DFT results

[PBE] SiSn [P3m1], neutral Si vacancy (site 2 of 3), 24-atom cell, Si-rich (remark: doubtful: it includes the strain energy of another functional's geometry): E_form = 1.0 eV
[PBEsol] CaGa2S4 [Cccm], neutral Ca vacancy, 28-atom cell: mean outward displacement of first-shell atoms from the defect site = 0.058 Å, largest displacement of a host atom = 0.092 Å
[WC] hafnium indium carbide MAX phase [P6₃/mmc], B dopant on a C site, 25% B: D(E) averaged from about 0.4 eV below to about 0.4 eV above E_F = 0.337 states/eV per atom
[PBEsol] Hf₂Ge(101) slab [I4/mcm], 10.3 Å film: workfunction = 3.6 eV
[optB88-vdW] ordered Hf₀.₅Zr₀.₅SnS₄ [Pm], 2D form, 1 layer: E_vac − E_VBM = 7.0 eV
[PBE0@PBE] β-GaAlO₃(100) slab, 5.9 Å film: E_vac − E_VBM = 8.6 eV
[MACE-MPA-0 (machine-learned potential)] ordered CdAl₀.₅In₁.₅O₄ [R3̄m]: arithmetic mean of the Voigt and Reuss shear moduli = 49.41 GPa, VRH-averaged elastic modulus E = 131.9 GPa, highest Γ-point phonon frequency of the simulation cell = 597.8 cm^-1, mixing enthalpy with respect to Fd3̄m CdIn₂O₄ and Fd3̄m CdAl₂O₄ = 27.28 meV atom⁻¹, Voigt-Reuss-Hill Poisson ratio ν_VRH = 0.335, polycrystalline longitudinal sound velocity = 5.585 km/s
[PBEsol+SOC] Ta₆GaGe [Pm3̄]: D(E) averaged from about 0.4 eV below to about 0.4 eV above E_F = 1.085 states/eV per atom
[HSE06] ordered Ga₀.₇₅Al₀.₂₅P₀.₂₅Sb₀.₇₅ [Cm], Ge dopant on a Ga site (next to 2 P and 2 Sb), 8.33% Ge (remark: doubtful): net μ_spin per cell = 0.000 μ_B, maximum local spin moment = 0.000 μ_B
[MACE-MPA-0 (machine-learned potential)] frohbergite (iron ditelluride), (010) slab, 12.5 Å film: surface energy γ = 0.5 J/m2
[LDA] ordered Cs₀.₂₅K₀.₇₅Cl [Im3̄m]: relative permittivity ε_r (electronic contribution, averaged over directions) = 2.918, direction-averaged n(0) = 1.708, birefringence n_∥ − n_⊥ relative to the optic axis = 0.000
[PBE+D3] ordered InSe₀.₅S₀.₅ [P6₃mc], 2D form, 3 layers (remark: doubtful): conduction band minimum below the vacuum level = 5.1 eV
[PBEsol] WTiO₄(100) slab [I4̄m2], 3.9 Å film: surface energy γ = 0.9 J/m2
[PBE] bismuth antimonide(010) slab [P2₁/m], 4.5 Å film: conduction band minimum below the vacuum level = 4.2 eV
[PBE+D3(BJ)] Si₃Se₂O₄ [C2], Sb dopant on a Si site (4-fold site), 1 in 9 (remark: doubtful): net μ_spin per cell = 0.333 μ_B, maximum local spin moment = 0.084 μ_B
[r2SCAN] ordered ZrSnS₁.₅Se₂.₅ [P1], As dopant on a Se site (site 4 of 5), 1 in 10 (remark: doubtful: it includes the strain energy of another functional's geometry): substitution energy E_sub = 1.8 eV
[PBEsol] Pb₃Se₂Te [P3̄m1], Ga dopant on a Pb site (next to 3 Se and 3 Te), under -1.5% of biaxial strain in the (0001) plane ({111} on the underlying cubic axes), 8.33% Ga: length of lattice vector a = 4.324 Å, c-axis lattice parameter = 10.80 Å, doped-site bond distance d_avg, averaged over the 6 nearest neighbours = 2.990 Å, ΔV/V (per-atom volumes) = -1.407 %
[PBEsol] KTaO3 [Pm-3m], As substituting for O, 1 in 24: net μ_spin per cell = 1.002 μ_B, maximum local spin moment = 0.363 μ_B
[LDA] anatase hafnium(IV) oxide(110) slab, 7.1 Å film: E_vac − E_VBM = 6.3 eV
[PBEsol] Nb₂W₃C₂N₃ [P3m1], O dopant on a C site (site 2 of 2), 1 in 8: D(E) averaged from about 0.4 eV below to about 0.4 eV above E_F = 0.306 states/eV per atom
[LDA] AlCu(112̄0) slab [R3̄m], 5.5 Å film: calculated VBM–CBM gap = 0.0 eV [lab value: bulk AlCu (C2/m): band gap 0 eV (metallic, no gap)]
[LDA] α-molybdic anhydride, 2D form, 2 layers: conduction band minimum below the vacuum level = 7.1 eV [lab value: MoO3 (Pnma): electron affinity 6.4 eV]
[PBE] muriate of potash, (110)-oriented film, about 11 Å thick, with Ag for the outermost K: conduction band minimum below the vacuum level = 4.7 eV
[PBEsol] Pt₅NiGe₃Si [Amm2], As dopant on a Ge site (7-fold site), 1 in 9: D(E) averaged from about 0.4 eV below to about 0.4 eV above E_F = 0.404 states/eV per atom
[LDA] m-zirconium(IV) oxide: calculated minimum direct energy gap = 3.509 eV [lab value: smallest direct gap 5.3 eV (monoclinic, electron energy loss spectroscopy)]
[PBEsol] Li₂Ga(010) slab [Cmcm], 14.0 Å film: surface energy γ = 1.3 J/m2
[PBE+D3(BJ)] ordered NiS₀.₅Te₀.₅ [R3m], 2D form, 2 layers: D(E) averaged from about 0.2 eV below to about 0.2 eV above E_F = 0.618 states/eV per atom
[LDA] ordered In₀.₅Al₀.₅N [Pmn2₁]: mean atomic volume = 12 Å³ per atom
[PBE] ordered TlGaSeTe₀.₅S₀.₅ [Fmm2] (remark: doubtful: the cell and its end members may not have kept one structure): mixing enthalpy with respect to Fmmm TlGaSeTe and Fmmm TlGaSeS = 6.889 meV atom⁻¹
[PBEsol] Ga₂Al₄AsP₂Sb₃ [Pm]: electron effective mass = 0.11 mₑ
[HSE06] HfTi₂VO₈ [Pm], neutral antisite Hf on the Ti sublattice (site 2 of 2), 24-atom cell: calculated electronic gap between occupied and empty levels = 2.729 eV, net μ_spin per cell = 2 μ_B, maximum local spin moment = 0.795 μ_B
[PW91] AuLi3 [Fm-3m], Ni substituting for Au, 1 in 8: substitution energy E_sub = 2.0 eV